[PBEsol] LiNaNbO6Ta in R3: volume = 11.3 Å³/atom
[PET-OMAD-S (machine-learned potential)] Al4GaInP6 in Cm: volume = 21.1 Å³/atom
[PBEsol] ordered Hf0.5Ti0.5O2 in Pc (remark: doubtful: the pseudopotential, basis or grid may have caused an error): volume = 10.8 Å³/atom
[PBEsol] AsMn in Pnma: volume = 13.6 Å³/atom
[r2SCAN] C2SiTi in P3m1: volume = 11.7 Å³/atom
[PBEsol] K3NbO9SbTa in Amm2: volume = 12.6 Å³/atom
[BLYP] PdSn4 in Ccce: volume = 27.8 Å³/atom [measured: volume = 23.55 Å³/atom (diffraction)]
[PBE] BaCdFSb in P4/nmm: volume = 26.7 Å³/atom [measured: volume = 25.53 Å³/atom (200 K, diffraction)]
[PBE] wurtzite CdTe: volume = 36.3 Å³/atom [measured: CdTe (F-43m): volume = 34.01 Å³/atom (diffraction)]
[r2SCAN] CaCuPt4 in Cmmm: volume = 17.5 Å³/atom
[PBE] chalcopyrite BeN2Si: volume = 8.6 Å³/atom [measured: BeN2Si (Pna21): volume = 8.36 Å³/atom (diffraction)]
[SevenNet-0 (machine-learned potential)] CoFeNi in Imm2: volume = 11.1 Å³/atom